When Sb2Te3 (R-3m) is measured, the volume is 31.24 Å³/atom (diffraction).
Task: estimate the DFT-LDA result for Sb2Te3 (R-3m).
Answer: atomic volume 31.3 Å^3/atom

Q: What does revPBE+D3(BJ) give for SnGeO4 (Pmn21) (+4.5% uniaxial strain along [100], other dimensions held)?
A: The calculated VBM–CBM gap is 0.40 eV.

Task: estimate the GGA-PBE result for Ag3Ga4 (Amm2).
Answer: ΔH_f 0.02 eV/atom

Experimentally, unstrained GaN (hexagonal, P63mc) has a band gap of 3.4 eV.
Task: estimate the GGA-PBE result for wurtzite GaN (P63mc) (+1% biaxial strain in the (0001) plane).
Answer: calculated VBM–CBM gap 1.87 eV

Q: What does HSE06 hybrid DFT give for Hf2SnGeO8 (Immm) (-2.4% biaxial strain in the (001) plane, other dimensions held)?
A: The calculated VBM–CBM gap is 3.91 eV.

Q: What does GGA-PBEsol give for Ga3AlAs4 (Pmm2) (+2% biaxial strain in the (100) plane)?
A: The largest Ga–ligand distance in the first coordination shell is 2.492 Å and the out-of-plane strain ε_⊥ for the (100) orientation is -1.030 %.

Task: estimate the HSEsol result for a sheet of SnGeSe2 (+2.4% biaxial strain in its plane).
Answer: calculated lowest direct band-gap energy E_dir 1.788 eV

Q: What does GGA-PBEsol give for TiC (P63mc)?
A: The DOS within ~0.2 eV of E_F is 0.124 states/eV per atom.